Computed values

## gamma-MoC, P = 10 GPa
PET-OMAD-S (machine-learned potential) results
remark: without LO-TO splitting
highest-frequency Γ mode without LO–TO splitting: 619 1/cm

## ZnO (F-43m), -4.5% uniaxial strain along [111], other dimensions held
GW (G0W0@PBE) results
calculated lowest direct bandgap: 1.884 eV
experiment: unstrained ZnO (zinc blende, F-43m): band gap = 3.27 eV

## bcc Nb, uniaxial [110] strain of -1%
PBE results
density of states within about 0.2 eV of the Fermi energy: 1.533 states/eV per atom
mean carrier speed at the Fermi energy: 5.526 10⁵ m/s

## hexagonal MoP, biaxially strained by +4.5% in the (10$\bar{1}$0) plane
PBEsol results
density of states within about 0.2 eV of the Fermi energy: 0.421 states/eV per atom
mean carrier speed at the Fermi energy: 5.896 10⁵ m/s
direction-averaged Drude plasma frequency: 5.314 eV
orientation-averaged ρλ product: 11.29 10⁻¹⁶ Ω m²
E$_{strain}$: 78.78 meV atom⁻¹
half-trace of the in-plane stress tensor (compression negative): 18.69 GPa

## hcp Hf (P63/mmc), at 3 GPa
PBE results
remark: without LO-TO splitting
highest-frequency Γ mode without LO–TO splitting: 107 1/cm

## 2H-SnS$_{2}$ (P$\bar{3}$m1), biaxially strained by -0.5% in the (0001) plane
PBE+D3(BJ) results
remark: without LO-TO splitting
highest-frequency Γ mode without LO–TO splitting: 336 1/cm
experiment: unstrained SnS2 (P-3m1): highest zone-centre phonon = 339 cm⁻¹ (single crystal, room-temperature far-infrared reflectivity)

## InGaNAs (R3m)
r2SCAN results
remark: doubtful
mean carrier speed at the Fermi energy: 3.586 10⁵ m/s

## B2NAs (P-4m2), -1% biaxial strain in the (100) plane
PBEsol results
bulk modulus B$_{0}$: 219 GPa